Calculated properties

revTPSS run on Cd2LaO6Sb (R-3) finished: calculated lowest direct band-gap energy E_dir = 2.087 eV
DFT (PBEsol) run on Mg2SnHfO6 (R3) finished: theoretical density = 6.431 g/cc, mean nearest-neighbour (NN) spacing = 2.040 Å, a = 5.286 Å, unit-cell edge length c = 14.14 Å, mean distance d_avg of the 6 nearest atoms from the Hf site = 2.101 Å
DFT (PBEsol) run on Ga7AlP3As5 (Pm), -1% biaxial strain in the (001) plane finished: a = 6.763 Å, cell length b = 3.906 Å, unit-cell edge length c = 13.14 Å, theoretical density = 4.772 g/cc, mean nearest-neighbour (NN) spacing = 2.380 Å, distance from aluminum to the closest atom in its first coordination shell = 2.363 Å
PET-OMat-S (machine-learned potential) run on Pb3PtSe3Te (P4/mmm) finished: ΔE_f = -0.2 eV atom⁻¹
DFT-LDA run on Li2TaNbO6 (R3) finished: volume = 10 Å3/atom
PBE+D3(BJ) run on γ-O2Te, +2.4% strain along the [100] axis, no transverse cell relaxation finished: calculated E_gap = 2.8 eV; vs measured: unstrained O2Te (P43212): band gap 3.69 eV (powder, 295 K, diffuse reflectance)
PET-MAD-S 1.6 (machine-learned potential) run on Ag6InZn (P4/mmm) finished: bulk modulus B_0 = 79 GPa
r2SCAN+rVV10 run on WPtS4 (P2/m), at 1 GPa finished: a = 5.328 Å, cell length b = 3.401 Å, unit-cell edge length c = 6.182 Å, theoretical density = 7.521 g/cc, mean nearest-neighbour (NN) spacing = 2.397 Å, distance from tungsten to the closest atom in its first coordination shell = 2.380 Å
HSE06@PBE run on BaBi4Mg4Sr (P-3m1) finished: calculated E_gap = 1.0 eV
DFT-LDA run on AlGaO3 (R-3) finished: calculated E_gap = 3.7 eV; vs measured: AlGaO3 (alloy, R-3c): band gap 6.45 eV (film, XPS energy-loss onset)
DFT (PBE) run on AsCoTi (Pnma) finished: ΔE_f = -0.8 eV atom⁻¹
LAK run on V2AlC MAX phase (P63/mmc) finished: mean density of states in a window of roughly ±0.2 eV centred on E_F = 0.526 states/eV per atom
DFT (PBE) run on Br2Cd3Cl2F2 (Fmmm), under uniaxial strain of +1% in the [001] direction finished: calculated E_gap = 2.1 eV
r2SCAN meta-GGA run on MoSSe, sheet (remark: doubtful) finished: E_vac − E_VBM = 5.4 eV
r2SCAN meta-GGA run on Ca3MgO4 (P4/mmm) finished: ΔE_f = -3.1 eV atom⁻¹
rev-vdW-DF2 run on F2Ge (P212121) finished: energy relative to the Pnma phase = -12.87 meV per atom